At the SevenNet-0 (machine-learned potential) level, trigonal BaInFeF6 (P3m1) (remark: without LO-TO splitting) shows a highest optical phonon frequency at Γ of 447 1/cm. At the rVV10 level, HfSn2Se6 (R-3) (+3.6% uniaxial strain along [11-20], other dimensions held) (remark: without LO-TO splitting) shows a highest optical phonon frequency at Γ of 200 1/cm. According to r²SCAN+D3(BJ), trigonal InGa7Se6S2 (P3m1) (at 0.5 GPa) (remark: without LO-TO splitting) has a highest optical phonon frequency at Γ of 332 1/cm. According to DFT-LDA, tetragonal K2CdGeTe4 (I-4) (remark: without LO-TO splitting) has a highest optical phonon frequency at Γ of 225 1/cm. At the PET-MAD-S 1.6 (machine-learned potential) level, Sn2PbSiO8 (C2/m) (remark: without LO-TO splitting) shows a highest optical phonon frequency at Γ of 784 1/cm. According to Stillinger-Weber (force field), Cd3ZnS2Te2 (R3m) (remark: without LO-TO splitting) has a highest optical phonon frequency at Γ of 412 1/cm. At the DFT (PBEsol) level, hexagonal SiO2 (P6322) (+2.4% uniaxial strain along [0001]) (remark: without LO-TO splitting) shows a highest optical phonon frequency at Γ of 1187 1/cm. In the lab, unstrained SiO2 (rutile (stishovite), P42/mnm) shows a highest zone-centre phonon of 967 cm⁻¹ (Raman scattering). According to hybrid DFT (HSE06), Ti6InGa (P-6m2) (on the lattice of Ti6InBi) (remark: without LO-TO splitting) has a highest optical phonon frequency at Γ of 275 1/cm. According to DFT (r2SCAN), monoclinic Cd6TeS4Se (Cm) (remark: without LO-TO splitting) has a highest optical phonon frequency at Γ of 283 1/cm. At the DFT (PBEsol) level, Mg3Sc3Pt2 (P-62m) (remark: without LO-TO splitting) shows a highest optical phonon frequency at Γ of 289 1/cm. According to DFT (r2SCAN), NbRu3 (Pm-3m) (on the lattice of NbNi3) (remark: without LO-TO splitting) has a highest optical phonon frequency at Γ of 318 1/cm. According to DFT (r2SCAN), monoclinic NiP2 (P21/c) (remark: without LO-TO splitting) has a highest optical phonon frequency at Γ of 502 1/cm. At the DFT (PBEsol) level, orthorhombic BaLaAgS3 (Cmcm) (-3% uniaxial strain along [001]) (remark: without LO-TO splitting) shows a highest optical phonon frequency at Γ of 291 1/cm. According to DFT (PBEsol), scheelite-type CaMoO4 (remark: without LO-TO splitting) has a highest optical phonon frequency at Γ of 879 1/cm. Experimentally, CaMoO4 (I41/a) has a highest zone-centre phonon of 880 cm⁻¹ (scheelite, powder, Raman). At the PBEsol+D3(BJ) level, RbCd4P2As (R-3m) (+1.5% biaxial strain in the (0001) plane) (remark: without LO-TO splitting) shows a highest optical phonon frequency at Γ of 295 1/cm. According to SevenNet-0 (machine-learned potential), tetragonal PbTe3 (P4/mmm) (remark: without LO-TO splitting) has a highest optical phonon frequency at Γ of 79 1/cm.